Calculated properties

| Formula | Symmetry | System | Theory | Remark | Result | experiment |
|---|---|---|---|---|---|---|
| Ni$_2$CuAl | #123 | - | r2SCAN meta-GGA | - | volume 11.2 Å^3/atom | - |
| In4AlSb5 | I-4m2 | - | PET-OMAD-S (machine-learned potential) | - | Hill-averaged shear modulus G$_H$ 20.96 GPa; Young's modulus E in the Hill approximation 54.13 GPa; C$_{11}$ 74.58 GPa; C$_{12}$ 17.66 GPa; C$_{13}$ 35.59 GPa; C$_{33}$ 63.01 GPa | - |
| LaYRu$_2$Co$_2$B$_4$ | #21 | - | MS2 | - | mean density of states in a window of roughly ±0.4 eV centred on E$_F$ 0.374 states/eV per atom | - |
| ordered In$_{0.25}$Ga$_{0.75}$Te$_{0.5}$Se$_{0.5}$ | #160 | - | r2SCAN+D4 | - | electron effective mass 0.12 mₑ | - |
| LaMo2Ge2C | P4/mmm | - | r2SCAN meta-GGA | - | mean density of states in a window of roughly ±0.2 eV centred on E$_F$ 0.476 states/eV per atom | - |
| Ag$_2$PbGeS$_2$Se$_2$ | #5 | - | GGA-PBEsol | - | mass density 6.373 g/cc; average nearest-neighbor distance ⟨d$_{NN}$⟩ 2.414 Å; a 10.46 Å; b-axis lattice constant 6.799 Å; c-axis length 6.751 Å; conventional unit cell angle β 128.8 deg | - |
| rhombohedral LaFeO$_3$ | #167 | +2.4% biaxial strain in (0001), no Poisson relaxation | HSE06 hybrid DFT | - | maximum site-projected spin moment 4.212 μB | unstrained LaFeO3 (orthorhombic perovskite, Pnma): ordered moment = 4.6 μB (for Fe) |
| CoCu$_8$ | #139 | in the CoNi$_8$ lattice | PET-OMat-S (machine-learned potential) | without LO-TO splitting | top zone-centre optical mode 271 cm⁻¹ | - |
| LuScO2 | R-3m | - | GGA-PBEsol | - | C$_{44}$ 51.72 GPa; ν$_{VRH}$ 0.304; longitudinal sound speed in the polycrystalline material 5.604 km/s; polycrystalline transverse sound velocity 2.971 km/s; Debye temperature from elastic wave velocities 395.5 K | - |
| SrYAuS$_3$ | #63 | - | HLE17 | - | theoretical E$_g$ 2.30 eV | - |
| Ga2S3 | Imm2 | +1% biaxial strain in the (001) plane | DFT-LDA | - | volume 20.8 Å^3/atom | unstrained Ga2S3 (Cc): volume = 21.34 Å³/atom (294 K, diffraction) |
| K$_3$AlP$_2$ | #72 | - | r2SCAN meta-GGA | - | mass density 1.974 g/cc; average nearest-neighbor distance ⟨d$_{NN}$⟩ 2.816 Å; a 7.678 Å; b-axis lattice constant 14.11 Å; c-axis length 6.406 Å; mean distance between the K site and its first-shell neighbors 3.451 Å | - |
| LiBaGaSb$_2$ | #119 | - | HSE06 hybrid DFT | - | theoretical E$_g$ 0.28 eV | - |
| In4PN3 | P-43m | - | PET-OMat-S (machine-learned potential) | - | mean κ$_{lat}$ (T = 300 K) 29.44 W/m-K; mean κ$_{lat}$ of the monoisotopic crystal at T = 300 K 29.55 W/m-K | - |
| ordered Cs$_{0.5}$Rb$_{0.5}$NaTiO$_3$ | #38 | uniaxially strained by +3.6% along [100] | PBE0-1/3 | - | theoretical E$_g$ 6.84 eV | - |
| ordered Al$_{0.6}$Ga$_{0.4}$P$_{0.2}$As$_{0.8}$ | #44 | P = 2 GPa | GFN1-xTB (tight binding) | without LO-TO splitting | top zone-centre optical mode 398 cm⁻¹ | - |
| CsKTe | #216 | - | HSE06 hybrid DFT | - | formation energy per atom -1.11 eV/atom | - |
| ordered Zn$_{0.25}$Hg$_{0.75}$Te | #38 | - | r2SCAN meta-GGA | without LO-TO splitting | top zone-centre optical mode 163 cm⁻¹ | - |
| WCu2Ni | Pmmm | - | GGA-PBEsol | - | longitudinal sound speed in the polycrystalline material 4.963 km/s; polycrystalline transverse sound velocity 2.283 km/s; Debye temperature from elastic wave velocities 332.4 K | - |
| SrMgTaPt$_2$ | #119 | - | MACE-MPA-0 (machine-learned potential) | - | wavenumber of the lowest-lying optical phonon at the Brillouin zone centre (negative if imaginary) 78.74 cm⁻¹ | - |
| In$_3$GaN$_3$Sb | #8 | - | r2SCAN meta-GGA | - | average bond length from N to its 4 closest atoms 2.194 Å | - |
| ordered Hg$_{0.8}$Cd$_{0.2}$Se$_{0.4}$Te$_{0.6}$ | #44 | - | SOGGA | - | formation energy per atom -0.19 eV/atom | - |
| HfLi | #129 | - | r2SCAN+SOC | - | mean density of states in a window of roughly ±0.2 eV centred on E$_F$ 0.534 states/eV per atom | - |
| Rb2YBiS4 | P2/m | at 4 GPa | r2SCAN meta-GGA | - | wavenumber of the lowest-lying optical phonon at the Brillouin zone centre (negative if imaginary) 58.27 cm⁻¹ | - |
| RuNiMgGa | #216 | in the RuNiZnGa lattice | GGA-PBEsol | - | theoretical E$_g$ 0.00 eV | - |
| Hf5Cr | P4/mmm | - | GGA-PBEsol | - | theoretical E$_g$ 0.00 eV | - |
| RbZnInBr$_6$ | #149 | - | GGA-PBEsol | - | Debye temperature from elastic wave velocities 127.2 K | - |
| RuPt | #123 | - | DFT-LDA | without LO-TO splitting | top zone-centre optical mode 217 cm⁻¹ | - |
| AuSbAs | #156 | - | GGA-PBEsol | - | wavenumber of the lowest-lying optical phonon at the Brillouin zone centre (negative if imaginary) 81.96 cm⁻¹ | - |
| MgCd2WO6 | R3 | +1.5% shear strain between [0001] and [11-20] | r2SCAN meta-GGA | - | ΔE vs. the undeformed cell 0.571 meV atom⁻¹; stress in shear 1.057 GPa | - |
| CsGaS2 | R-3m | - | GGA-PBEsol | - | formation energy per atom -0.83 eV/atom | - |
| Ga2PSb | Pmn21 | - | GGA-PBEsol | - | formation energy per atom -0.20 eV/atom | - |